Calculations on a 2D form of WNbTe₄ with r2SCAN yield a lattice constant a of 3.375 Å, a lattice constant b of 6.552 Å, a mean distance to the nearest neighbour of 2.777 Å, a height between the outermost atoms of 4.255 Å, a shortest distance from Nb to its first shell of neighbours of 2.759 Å and a longest distance from Nb to its first shell of neighbours of 2.950 Å.
With PBE, we obtain for SnSi$_2$O$_6$ (C2) (biaxially strained by -1.2% in the (010) plane) an energy relative to the unstrained cell of 1.432 meV/atom and a mean in-plane stress, positive in tension of -1.100 GPa.
With rev-vdW-DF2, we obtain for Bi3SbTe6 (R3m) (-1% biaxial strain in the (0001) plane) an energy relative to the unstrained cell of 1.461 meV/atom and a mean in-plane stress, positive in tension of -0.632 GPa.
With LDA, we obtain for TaWRu$_2$ (Pmmm) (P = 15 GPa) a density of states within about 0.2 eV of the Fermi level of 0.952 states/eV per atom and a mean Fermi velocity of 4.683 10⁵ m/s.
With SCAN, we obtain for CuCd4As3 (P-6m2) a volume of 21.9 Å³/atom.
With PBEsol, we obtain for Ba2SrTi3O9 (Cmmm) (-1% biaxial strain in the (001) plane) a longest distance from Ba to its first shell of neighbours of 2.813 Å and a strain normal to the (001) plane of 0.686 %.
As measured, RhFe (CsCl-type, Pm-3m) has a saturation moment per atom of 1.85 μB (polycrystal, 52.0 at.% Rh; high-temperature ferromagnetic phase, extrapolated to 0 K, magnetization). Calculations on RhFe (Cmmm) with LDA yield a net moment of 1.47 μB/atom.
Calculations on CuGaO$_2$ (P4mm) with PBE+D3(BJ) yield a density of states within about 0.2 eV of the Fermi level of 0.357 states/eV per atom and a mean Fermi velocity of 5.155 10⁵ m/s.
With PBEsol, we obtain for InGa5Al2N8 (I-4m2) (+0.5% biaxial strain in the (001) plane) a lattice constant a of 6.438 Å, a lattice constant c of 9.010 Å, a density of 5.598 g/cm³, a mean distance to the nearest neighbour of 1.928 Å, a shortest distance from N to its first shell of neighbours of 1.884 Å and a longest distance from N to its first shell of neighbours of 2.091 Å.
Calculations on Ca$_3$InNiO$_6$ (R$\bar{3}$c) with PBE+U yield a net moment of 0.09 μB/atom.
With PBE, we obtain for Mn$_3$Rh$_2$Al$_3$ (P$\bar{6}$m2) a volume of 15.3 Å³/atom.
Calculations on RhCu$_3$Al$_8$ (C2) with SevenNet-0 (machine-learned potential) yield a bulk modulus of 94 GPa.
With r2SCAN, we obtain for TiTa$_2$Nb$_2$Ru$_5$ (P4/mmm) (biaxially strained by +3% in the (001) plane) a strain normal to the (001) plane of -4.337 %.
Calculations on Hf3N2O3 (Cmcm) (at 6 GPa) with PBE yield a lattice constant a of 4.027 Å, a lattice constant b of 10.47 Å, a lattice constant c of 10.48 Å, a density of 9.189 g/cm³ and a mean distance to the nearest neighbour of 2.079 Å.
Calculations on a two-dimensional crystal of HfTiS$_2$Se$_2$ with optB86b-vdW yield an electron affinity of 5.59 eV.
Calculations on B20 OsSi with PBEsol (remark: without LO-TO splitting) yield a top optical phonon of 479 cm-1.
With PBE, we obtain for Ge$_2$STe (Pm) (biaxially strained by -1.6% in the (100) plane) (remark: doubtful: the gap is so narrow that the bands may be crossed or inverted) a calculated smallest direct gap of 0.118 eV.
With PBEsol, we obtain for GaAl$_5$P$_6$ (Pm) a lattice constant a of 6.692 Å, a lattice constant b of 3.868 Å, a lattice constant c of 9.466 Å, a density of 2.647 g/cm³, a mean distance to the nearest neighbour of 2.365 Å and a β of the conventional cell of 90.04 °.
With PBE, we obtain for HfZrN$_2$ (P$\bar{6}$m2) (remark: doubtful: it includes the strain energy of another functional's geometry) an energy of formation of -1.67 eV/atom.
Experiment gives AlBO3 (R-3c) a volume of 7.91 Å³/atom (diffraction). Calculations on calcite-type AlBO$_3$ (R$\bar{3}$c) with r2SCAN yield a volume of 7.9 Å³/atom.
Calculations on Ge$_3$SiO$_8$ (Cmmm) with PBEsol yield a lowest optical phonon at the zone centre (negative if imaginary) of 167.6 cm⁻¹, a mean electronic relative permittivity of 4.132 and a long-wavelength refractive index (mean over directions) of 2.033.
With RPBE+D3, we obtain for Bi$_5$AsSe$_3$Te$_3$ (P3m1) (remark: doubtful: the k-points may have missed a band edge, or a crossing of bands) a calculated band gap of 0.24 eV.
Calculations on SiGe3 (P-4m2) (+1.2% biaxial strain in the (001) plane) with GFN1-xTB (tight binding) yield a calculated band gap of 0.18 eV.
With PET-OMat-S (machine-learned potential), we obtain for TaW$_2$Ge$_3$Si$_3$ (I4mm) a lowest optical phonon at the zone centre (negative if imaginary) of 91.89 cm⁻¹.